At the r2SCAN+rVV10 level, rock salt lanthanum arsenide shows a volume of 29.4 Å³ per atom. In the lab, it shows a volume of 28.72 Å³/atom (diffraction).
At the r2SCAN level, Tc$_{2}$CaGe$_{2}$ (I4/mmm, No. 139) shows a volume of 18.4 Å³ per atom.
According to r2SCAN+rVV10, SnTa$_{2}$Zr$_{2}$C$_{3}$Sb (R3m, No. 160) has a volume of 16.3 Å³ per atom.
At the r2SCAN+rVV10 level, V$_{2}$Ni$_{2}$AgNaO$_{8}$ (P$\bar{1}$, No. 2) shows a volume of 13.1 Å³ per atom.
At the r2SCAN level, Nb$_{3}$Sn (niobium-tin) (P4/mmm, No. 123) shows a volume of 19.5 Å³ per atom. Experiment gives Nb3Sn (Pm-3n) a volume of 18.49 Å³/atom (diffraction).
According to r2SCAN, La(CO$_{3}$)F (lanthanum fluorocarbonate) (P$\bar{6}$2c, No. 190) has a volume of 12.2 Å³ per atom.
According to r2SCAN, Al$_{2}$Rh$_{3}$Ti (P$\bar{3}$m1, No. 164) has a volume of 13.8 Å³ per atom.
According to r2SCAN, Rb5Mn2O8(O2)2 (P-1) has a volume of 17.3 Å³ per atom.
At the r2SCAN level, In$_{8}$Ge$_{6}$BPO$_{28}$ (Cm, No. 8) shows a volume of 12.4 Å³ per atom.
According to r2SCAN, Ga$_{4}$W (Im$\bar{3}$m, No. 229) has a volume of 20.0 Å³ per atom.
According to r2SCAN, Ni$_{4}$Co$_{4}$Mn$_{4}$GeSi$_{3}$ (P4mm, No. 99) has a volume of 11.4 Å³ per atom.
At the r2SCAN+rVV10 level, In$_{4}$CdPt$_{3}$Cs (P$\bar{4}$m2, No. 115) shows a volume of 24.3 Å³ per atom.
At the r2SCAN+rVV10 level, Os2As2TeSe (P21) shows a volume of 18.9 Å³ per atom.
At the r2SCAN level, HgW$_{3}$TaTi (P4/nmm, No. 129) shows a volume of 17.1 Å³ per atom.
At the r2SCAN+rVV10 level, Hf$_{12}$NiBe$_{11}$HgCs$_{2}$Te$_{12}$ (P1, No. 1) shows a volume of 23.9 Å³ per atom.
According to HSE06, TiSr$_{3}$Ge$_{2}$O$_{9}$ (P$\bar{3}$m1, No. 164) has a volume of 11.2 Å³ per atom.
At the r2SCAN level, Mg$_{3}$CaO$_{4}$ (Cmmm, No. 65) shows a volume of 10.5 Å³ per atom.
At the HSE06 level, Ni$_{3}$TeO$_{6}$ (nickel orthotellurate) (R3, No. 146) shows a volume of 10.4 Å³ per atom. As measured, Ni3TeO6 (R3) has a volume of 10.34 Å³/atom (diffraction).
At the PBEsol level, Ni$_{2}$SbTe (P$\bar{6}$m2, No. 187) shows a volume of 17.3 Å³ per atom.
According to r2SCAN, MnLa$_{3}$Si$_{5}$ (Fdd2, No. 43) has a volume of 21.9 Å³ per atom.
At the r2SCAN+rVV10 level, Al$_{2}$InP$_{3}$ (Cmc2$_{1}$, No. 36) shows a volume of 21.9 Å³ per atom.
According to r2SCAN, WC-type ZrSe (ISPIN = 1) has a volume of 20.1 Å³ per atom.
At the r2SCAN+rVV10 level, Cd$_{3}$TeSe$_{2}$ (P3m1, No. 156) shows a volume of 30.4 Å³ per atom.
According to r2SCAN, Pm3BiO6 (Ia-3) has a volume of 16.8 Å³ per atom.